Computed values

PBEsol gives ScGaO3 [R32, No. 155] (on the lattice of ScAlO3) a theoretical VBM–CBM gap of 4.22 eV.
HSEsol predicts that a sheet of Nb2Te3Se has a theoretical VBM–CBM gap of 0.00 eV.
r2SCAN predicts that α-NiS [P6_3/mmc, No. 194] (started as P63mc) has a theoretical VBM–CBM gap of 0.00 eV. As measured, it has a band gap of 0.15 eV (hexagonal NiAs-type, low-temperature phase, single crystal, optical reflectivity).
AM05 predicts that rock-salt AgF [Fm-3m, No. 225] (-0.5% biaxial strain in the (110) plane) has a theoretical VBM–CBM gap of 0.00 eV. When unstrained AgF (Fm-3m) is measured, the band gap is 2.8 eV (4.8 K).
HSE03 gives ZrWS4 [P-6m2, No. 187] a theoretical VBM–CBM gap of 0.00 eV.
PBEsol predicts that Ni2HfTiO6 [R3] (+1.6% biaxial strain in the (0001) plane) has a theoretical VBM–CBM gap of 0.84 eV.
B3LYP predicts that layered hexagonal AlN has a theoretical VBM–CBM gap of 5.18 eV. As measured, AlN (wurtzite, P63mc) has a band gap of 6.0 eV (300 K).
optB88-vdW predicts that Au2BrF [I41md] has a theoretical VBM–CBM gap of 0.77 eV.
optB88-vdW predicts that Sr2RuNbO6 [I4/m] (-1.5% biaxial strain in the (001) plane) has a theoretical VBM–CBM gap of 0.00 eV.
PBEsol gives TaNb3As2P2 [Pmm2, No. 25] (+2.4% uniaxial strain along [001]) a theoretical VBM–CBM gap of 0.00 eV.
PBEsol predicts that a 2D sheet of ZrSnTe4 (-0.8% biaxial strain in its plane) has a theoretical VBM–CBM gap of 0.00 eV.
PBE0 gives HfTi3O8 [P-42m, No. 111] a theoretical VBM–CBM gap of 4.87 eV.
PBE gives perovskite BaSnO3 (started as P4mm) a theoretical VBM–CBM gap of 0.50 eV. Experimentally, it has a band gap of 2.95 eV (cubic perovskite, single crystal, optical transmission).
r2SCAN gives W3Ag [P2/m, No. 10] (+1% biaxial strain in the (010) plane) a theoretical VBM–CBM gap of 0.00 eV.
r2SCAN gives CaPbTi2O6 [I4mm, No. 107] a theoretical VBM–CBM gap of 2.43 eV.
LDA predicts that Hf3TiSe8 [Cmmm] has a theoretical VBM–CBM gap of 0.00 eV.
WC gives Co9S8 [Fm-3m] (-3% uniaxial strain along [001]) a theoretical VBM–CBM gap of 0.00 eV. Experiment gives unstrained Co9S8 (Fm-3m) a band gap of 0 eV (metallic, no gap).
PW91 gives AuAgSb [P4/nmm, No. 129] (on the lattice of AuCuSb) a theoretical VBM–CBM gap of 0.00 eV.
r²SCAN+D3(BJ) gives In4PAs3 [Pmm2, No. 25] a theoretical VBM–CBM gap of 0.32 eV.
optB88-vdW gives rutile RuO2 (+0.5% uniaxial strain along [001]) a theoretical VBM–CBM gap of 0.00 eV. In the lab, unstrained RuO2 (rutile, P42/mnm) shows a band gap of 0 eV (metallic, no gap).
r2SCAN gives tetragonal BaTiO3 (+1.5% biaxial strain in the (100) plane) a theoretical VBM–CBM gap of 2.19 eV. Measurements on unstrained BaTiO3 (P4mm) find a band gap of 3.23 eV.
HSE06@PBE predicts that Na2TaNbO6 [P4/mmm] (at 12 GPa) has a theoretical VBM–CBM gap of 3.69 eV.
HSEsol gives LaAlO3 [P3m1, No. 156] a theoretical VBM–CBM gap of 2.56 eV. In the lab, LaAlO3 (R-3c) shows a band gap of 5.6 eV (single crystal, optical measurement).
r2SCAN predicts that TiSiO4 [F-43m, No. 216] has a theoretical VBM–CBM gap of 4.76 eV.
mBJ predicts that HfZrO4 [P21] has a theoretical VBM–CBM gap of 4.89 eV.
revTPSS gives a 2D sheet of HfNBr a theoretical VBM–CBM gap of 2.13 eV.
PBE0 predicts that pre-perovskite PbTiO3 [I4/m, No. 87] (+2% uniaxial strain along [110]) has a theoretical VBM–CBM gap of 4.42 eV.
HSE06 predicts that cubic Rb2SiF6 [Fm-3m] has a theoretical VBM–CBM gap of 9.13 eV.
HSE06@PBE predicts that NaLaO2 [R-3m, No. 166] has a theoretical VBM–CBM gap of 5.72 eV.
PBE predicts that Ca2SbCl [P3m1, No. 156] has a theoretical VBM–CBM gap of 1.45 eV.
HSE06 predicts that normal spinel Zn2SnO4 [Fd-3m] has a theoretical VBM–CBM gap of 2.12 eV.
r²SCAN+rVV10 predicts that PtNiGeSi [Pm] (+3% biaxial strain in the (100) plane, other dimensions held) has a theoretical VBM–CBM gap of 0.00 eV.